Calculations on Ru4ZnSi3 [Im-3m] with r2SCAN meta-GGA yield a total magnetic moment per atom of 0.00 Bohr magnetons per atom. With r2SCAN meta-GGA, we obtain for the (010) surface of Tl2Sb2O(PO4)2 [P21/c] a valence band maximum below the vacuum level of 5.86 eV. Calculations on ScTaO4 (scandium orthotantalate) [I41md] with r2SCAN meta-GGA yield a shear modulus μ of 99.9 GPa and a Young modulus of 259 GPa. With r2SCAN meta-GGA, we obtain for the (101) surface of CaRuIr [Imma] an E_surf of 1.59 J/m². With Boltzmann equation in PET-MAD, on a structure that the potential relaxed and DFT didn't, we obtain for KTl6In7S14 [R-3] (temperature: 300) a four-phonon scattering rate normalized to the total rate for heat-carrying phonons at 300 K (BTE with MLP force constants) of 13.7 %, a phonon MFP at 50% of cumulative κL at 300 K from the Boltzmann transport equation with an MLIP of 2.4 nm, a 300 K lattice thermal conductivity (LTC) along a from the Peierls–Boltzmann equation using a machine-learned potential of 0.98 W/mK, a lattice thermal conductivity along the b axis at 300 K from the Boltzmann transport equation with a machine-learning potential of 0.98 W/mK and a lattice thermal conductivity κL in the c direction at 300 K from the phonon BTE with a machine learning interatomic potential of 0.72 W/mK. Calculations on Pd3S2 [R32] (spin-orbit: if heavy) with isotropic Eliashberg theory in r2SCAN yield an isotropic Migdal–Eliashberg critical temperature of 0.0 K. With r2SCAN meta-GGA, we obtain for the (210) surface of LiMg2Ag [Fm-3m] an E_vac − EF of 3.49 eV. Calculations on a (111)-oriented pyrite-type plumbic oxide surface [Pa-3] with r2SCAN meta-GGA yield an E_surf of 0.86 J/m². Calculations on SiSeS [C2/m] with Meep, on r2SCAN with the gap of HSE06 yield a WGP ER (λ = 193 nm) of 39.8 dB and a transmission of the wire grid at 193 nm of 19 %. Calculations on Sr3SnTe4 [Pm-3m] with r2SCAN+rVV10 yield a shear modulus μ of 23 GPa and a Young modulus of 57 GPa. With r2SCAN meta-GGA, we obtain for CaAl2O4 (calcium monoaluminate) [P21] a compression modulus of 86 GPa. With HSE06 hybrid DFT, we obtain for Hg2Ta2O7 pyrochlore a volume of 13.1 Å^3/atom. Calculations on the (311) surface of Aurivillius-phase SrBi2Ta2O9 [Cmc21] with r2SCAN meta-GGA yield an E_surf of 1.01 J/m². Calculations on TiMoN2 [P63/mmc] with r2SCAN meta-GGA yield a volume of 9.8 Å^3/atom. With isotropic Eliashberg theory in r2SCAN, we obtain for Zr2Nb3In [P4/mmm] a superconducting critical temperature Tc (isotropic Migdal–Eliashberg, r2SCAN) of 11.0 K. Calculations on MgSnVO3F3 [P21/c] with Boltzmann equation in the hybrid HSE06 (remark: without scattering by spins) yield a HSE06 anisotropy ratio (max/min) of the lattice thermal conductivity at 300 K of 1.6, a phonon thermal conductivity κph at 300 K in the direction of poorest heat conduction, calculated with HSE06 of 7.34 W/mK and a direction-averaged lattice thermal conductivity κ_lat at 300 K from the HSE06 phonon BTE of 9.47 W/mK. Calculations on TiVMn3Fe4Si3 [P3m1] (j: 0.95, double counting: fixed, bands: r2scan, kelvin: 600) with r2SCAN+DMFT at 600 K with J = 0.95 eV and a fixed double counting yield a sensitivity of the electrical resistivity to a factor-of-ten decrease in the assumed scattering rate of 74 %. Calculations on PaNiC2 [P4/nmm] with r2SCAN meta-GGA yield a formation energy from the elements of -0.34 eV atom⁻¹. With r2SCAN+rVV10, we obtain for Mg8O [F-43m] a ρ_calc of 1.85 g/cc, a crystal binding energy relative to isolated atoms of 2.39 eV atom⁻¹ and a N(EF) of 0.431 per eV per atom. With GW (G0W0@r2SCAN), we obtain for wurtzite boron monophosphide [P63mc] a theoretical energy band gap of 1.91 eV. Experimentally, BP (F-43m) has a band gap of 2.1 eV. Calculations on ZnSnO2 [Cmc21] with r2SCAN+rVV10 yield a highest hole effective mass in any crystal direction of 1.64 mₑ, an energy separation to the next band at the valence band maximum of 1.44 eV, a minimum splitting between the top two valence bands near the VBM of 1.13 eV and an abs(Ev↑ − Ev↓) of 0.00 eV. Calculations on BaSiN2 [Cmce] with r2SCAN meta-GGA yield a volume of 15.2 Å^3/atom. When it is measured, the volume is 15.09 Å³/atom (150 K, diffraction). With r2SCAN meta-GGA, we obtain for L12 FeNi3 [Pm-3m] a total magnetic moment per atom of 1.33 Bohr magnetons per atom. In experiments on it, the saturation moment per atom is 1.183 μB (magnetic induction). Calculations on Ba6Y17InO32 [Pm] with r2SCAN+rVV10 yield a theoretical Kane parameter Ep for the transition across the lowest direct bandgap of 0.00 eV.